Calculated properties

1. orthorhombic nickel monogermanide: PBE (remark: doubtful: it includes the strain energy of another functional's geometry) E$_f$ -0.3 eV/atom
2. Ca3Sr (space group Pm-3m): PBEsol V/N 43 Å^3/atom
3. zinc-blende GaN (space group F-43m): revPBE (remark: doubtful: it includes the strain energy of another functional's geometry) energy relative to wurtzite 5.52 meV per atom
4. HfN (space group P63/mmc), -1.6% uniaxial strain along [0001]: PBE unit-cell parameter a 3.159 angstrom, length of lattice vector c 5.352 angstrom, ρ$_{calc}$ 13.82 g/cc, average nearest-neighbour interatomic distance 2.262 angstrom, minimum first-shell coordination distance d$_{min}$ of Hf 2.262 angstrom, first-shell Hf bond distance (max.) 2.262 angstrom [measured: unstrained HfN (cubic, Fm-3m): density = 13.84 g/cm³ (theoretical)]
5. FeSiV (space group F-43m): PBEsol V/N 13 Å^3/atom
6. GeIr (space group Pnma), -1% biaxial strain in the (001) plane: r2SCAN near-Fermi-level density of states (DOS, window half-width ≈ 0.2 eV) 0.504 states/eV per atom, strain energy E$_s$ 3.239 meV per atom, half-trace of the in-plane stress tensor (compression negative) -3.006 GPa
7. Tl2Pb2CrO6 (space group I4/mmm), on the lattice of Tl2Pb2CuO6: PBE net magnetic moment μ 0.1 μB per atom
8. rutile-type iridium(IV) oxide: PBEsol near-Fermi-level density of states (DOS, window half-width ≈ 0.2 eV) 0.466 states/eV per atom
9. MoNb$_3$O$_8$ (space group Cmmm), -2% biaxial strain in the (100) plane: PBEsol near-Fermi-level density of states (DOS, window half-width ≈ 0.4 eV) 0.448 states/eV per atom, spin polarization P close to the Fermi level 0.82 %, maximum site-projected spin moment 0.597 Bohr magnetons
10. AsGa$_3$NP (space group P3m1): revTPSS (remark: doubtful: it includes the strain energy of another functional's geometry) E$_f$ -0.1 eV/atom
11. AgCu$_2$Sn (space group F-43m): PET-MAD-S 1.6 (machine-learned potential) elastic modulus C$_{11}$ 96.16 GPa, elastic modulus C$_{12}$ 107.1 GPa, elastic modulus C$_{44}$ 26.01 GPa
12. ZrGeO4 (space group R-3m): PBEsol E$_f$ -2.3 eV/atom
13. Fe4Co4CN (space group P4/mmm): MACE-MPA-0 (machine-learned potential) min. optical phonon freq. at Γ (imag. as negative) 104.6 cm⁻¹
14. Al$_3$AsP$_2$ (space group I-4m2): PBE0 computed lowest direct bandgap 3.297 eV
15. B2 CuPd (space group Pm-3m): r2SCAN (remark: doubtful) near-Fermi-level density of states (DOS, window half-width ≈ 0.2 eV) 0.568 states/eV per atom
16. PtNiGe2 (space group Pmc21), -1% uniaxial strain along [100]: PBE unit-cell parameter a 3.562 angstrom, unit-cell edge length b 6.080 angstrom, length of lattice vector c 5.630 angstrom, ρ$_{calc}$ 10.87 g/cc, average nearest-neighbour interatomic distance 2.425 angstrom, minimum first-shell coordination distance d$_{min}$ of Pt 2.470 angstrom
17. cubic calcium manganese oxide: PW91 (remark: not the ground state) net magnetic moment μ 0.6 μB per atom
18. Cd$_2$S$_4$SeZn$_3$ (space group R3m), at 1 GPa: PET-MAD-S 1.6 (machine-learned potential) V/N 22 Å^3/atom
19. zinc-blende gallium monoarsenide, -1.5% biaxial strain in the (001) plane: SevenNet-0 (machine-learned potential) V/N 23 Å^3/atom [measured: unstrained GaAs (F-43m): volume = 22.59 Å³/atom (diffraction)]
20. MgO$_5$SiSn (space group Amm2), +2.4% uniaxial strain along [001], other dimensions held: rigid-ion Morse (force field) strain energy E$_s$ 4.876 meV per atom, uniaxial stress (+ tensile, − compressive) 5.594 GPa
21. NbTe$_4$W, freestanding sheet: PBEsol average nearest-neighbour interatomic distance 2.724 angstrom, thickness t measured between outermost atomic centres 3.830 angstrom, unit-cell parameter a 3.526 angstrom, unit-cell edge length b 6.112 angstrom, average nearest-neighbor distance at the 6-coordinate Nb site 2.773 angstrom
22. β-Si3N4 (space group P63/m): r²SCAN+rVV10 V/N 10 Å^3/atom [measured: volume = 10.42 Å³/atom (diffraction)]
23. Fe$_2$NiPt (space group P2/m): MACE-MPA-0 (machine-learned potential) E$_f$ -0.1 eV/atom
24. Hf$_3$NbO$_8$ (space group Pm-3m): LDA (VWN) (remark: doubtful: the average over energy may be far from the value at the Fermi level itself, and can even change the other way) near-Fermi-level density of states (DOS, window half-width ≈ 0.4 eV) 0.326 states/eV per atom
25. AlGaInO$_6$Sc (space group R3), -1.5% biaxial strain in the (0001) plane: PBEsol computed electronic band gap 3.2 eV
26. Ge$_3$Si$_5$ (space group Cm), at 8 GPa: r2SCAN unit-cell parameter a 14.15 angstrom, unit-cell edge length b 3.789 angstrom, length of lattice vector c 6.552 angstrom, ρ$_{calc}$ 3.823 g/cc, average nearest-neighbour interatomic distance 2.316 angstrom, minimum first-shell coordination distance d$_{min}$ of Ge 2.326 angstrom
27. CdGa$_5$P$_4$ (space group R3m): PBE E$_f$ -0.3 eV/atom
28. GaIn$_3$ (space group Fm-3m): LDA E$_f$ 0.1 eV/atom
29. C$_3$N$_3$NbTi$_5$ (space group Cm), -0.8% uniaxial strain along [100]: PET-OMat-S (machine-learned potential) V/N 10 Å^3/atom
30. C$_6$GeSi$_5$ (space group P3m1): PET-MAD-S 1.6 (machine-learned potential) V/N 11 Å^3/atom
31. La2FeSiO6 (space group P4/mmm): MACE-MPA-0 (machine-learned potential) compression modulus 172 GPa
32. Ga3TeSeS, sheet, in-plane εxx = εyy = +3%: PBEsol electron affinity 4.4 eV